Calculated properties

Crystal, Space group, System, Method, Remark, Result, expt.
Sn3Si4Ge7, "R3m, rhombohedral", R3m order with 29% unlike pairs, GFN1-xTB (tight binding), -, shear modulus (Hill average) 28.41 GPa; Young's modulus (Hill average) 74.59 GPa; elastic constant C11 105.8 GPa; elastic constant C12 47.22 GPa; elastic constant C13 42.42 GPa; elastic constant C33 122.9 GPa, -
HfTi3Bi2P2, P3m1, -, HSE06, -, computed band gap 0.0 eV, -
AgTlGeF6, F-43m, -, PBEsol, doubtful, hole mass (harmonic mean over directions) 2.539 m_e, -
C5H6O2, "P21/c, monoclinic", -, r2SCAN+D3(BJ), -, lattice constant a 8.854 Å; lattice constant b 10.70 Å; lattice constant c 11.22 Å; density 1.470 g/cm³; mean distance to the nearest neighbour 1.116 Å; β of the conventional cell 123.5 °, "a = 9.1 Å (single crystal, 163 K, single-crystal X-ray diffraction, on the paper's own axes)"
In3Ru, "P42/mnm, tetragonal", -0.8% uniaxial strain along [100], MACE-MPA-0 (machine-learned potential), -, volume 23 Å³/atom, -
potassium hexachlorocadmate, "R-3c, rhombohedral", +1.5% biaxial strain in the (0001) plane, HSE06, -, computed band gap 5.4 eV, -
hexagonal WC, P-6m2, -, BEEF-vdW, -, density of states within about 0.2 eV of the Fermi level 0.143 states/eV per atom; energy relative to the P4/nmm structure -420.4 meV/atom, -
Pd3PuC, "Pm-3m, cubic", -, r2SCAN, doubtful, lowest optical phonon at the zone centre (negative if imaginary) -65.46 cm⁻¹, -
SnGa2ZnO6, "R3, rhombohedral", -, r2SCAN, -, hole mass (harmonic mean over directions) 1.977 m_e, -
HfTiVS6, P3m1, -, rev-vdW-DF2, -, volume 19 Å³/atom, -
Sn2TiWTe8, "C2/m, monoclinic", -, PBEsol, -, computed band gap 0.0 eV, -
PdSiS, "Pca21, orthorhombic", -, PBEsol, -, elastic Debye temperature 452.4 K, -
TiSn2Te6, "C2/m, monoclinic", -, vdW-DF2, -, density of states within about 0.2 eV of the Fermi level 0.655 states/eV per atom, -
2H-gallium phosphide, -, at 2 GPa, r2SCAN, doubtful, electron effective mass 0.32 m_e, "GaP (zincblende, F-43m) at ambient pressure: electron mass 0.35 m_e (X minimum)"
chromium nitride, "I4/mmm, tetragonal", +1% biaxial strain in the (110) plane, PBEsol+DMFT, -, largest lasting moment of a d shell in the paramagnet 2.782 μB; largest instantaneous moment of a d shell 3.002 μB, -
C18H12N4, P-1, at 1.5 GPa, HISS, -, computed smallest direct gap 2.424 eV, -
La2NiVO6, R-3, at 4.5 GPa, PBEsol, -, magnetic moment 0.1 μB/atom, -
In5GeS4, "I4/m, tetragonal", -, SevenNet-l3i5 (machine-learned potential), -, formation energy -0.4 eV/atom, -
LuBaTe2H, "P4/mmm, tetragonal", on the lattice of BaLuTe2F, r2SCAN, -, bulk modulus 40 GPa, -
Hf4Si5Ge3, Cm, -, PBEsol, -, density of states within about 0.4 eV of the Fermi level 0.304 states/eV per atom; shear modulus (Hill average) 90.24 GPa; Young's modulus (Hill average) 220.6 GPa; Poisson's ratio (Hill average) 0.222; longitudinal speed of sound in a polycrystal 5.293 km/s; transverse speed of sound in a polycrystal 3.163 km/s, -
Al2RhRu2Mo, "P4mm, tetragonal", -, PBEsol, -, formation energy -0.5 eV/atom, -
CrPt7, Fm-3m, -, PBEsol, doubtful, spin polarisation near the Fermi level 30.52 %, -
Zn2Hg2CdTe5, "R3m, rhombohedral", -, MACE-MPA-0+D3(BJ) (machine-learned potential), -, elastic constant C44 11.93 GPa; Poisson's ratio (Hill average) 0.353; longitudinal speed of sound in a polycrystal 3.096 km/s; transverse speed of sound in a polycrystal 1.475 km/s; elastic Debye temperature 154.8 K, -
BiTiSc2O6, "R3, rhombohedral", -, MACE-MPA-0 (machine-learned potential), without LO-TO splitting, highest zone-center phonon 563 cm-1, -
RbB3S5, "P1, triclinic", -, r2SCAN, -, electron effective mass 1.09 m_e, -
Pb3SSe2, "P-3m1, trigonal", -1.5% biaxial strain in the (0001) plane, r2SCAN, -, strain normal to the (0001) plane 1.549 %, -
Sn3AuBa, "I4mm, tetragonal", -3% biaxial strain in the (001) plane, revTPSS, -, density of states within about 0.2 eV of the Fermi level 0.245 states/eV per atom, -
Sr2AsBr, "R-3m, rhombohedral", -, BEEF-vdW, without LO-TO splitting, highest zone-center phonon 154 cm-1, -
MoNb2ZrB4, "R-3m, rhombohedral", -, PBEsol, -, formation energy -0.5 eV/atom, -
GaAlBP3, Cm, -, PBEsol, without LO-TO splitting, highest zone-center phonon 689 cm-1, -
PbSnO3, I4/mcm, +0.75% biaxial strain in the (001) plane, HSE06, -, "computed smallest direct gap 3.531 eV; energy relative to the unstrained cell 1.096 meV/atom; mean in-plane stress, positive in tension 1.962 GPa", "unstrained PbSnO3 (Fd-3m): band gap 2.8 eV (powder, UV-vis diffuse reflectance)"
GaInNSb, "P3m1, trigonal", -, PBEsol, -, volume 20 Å³/atom, -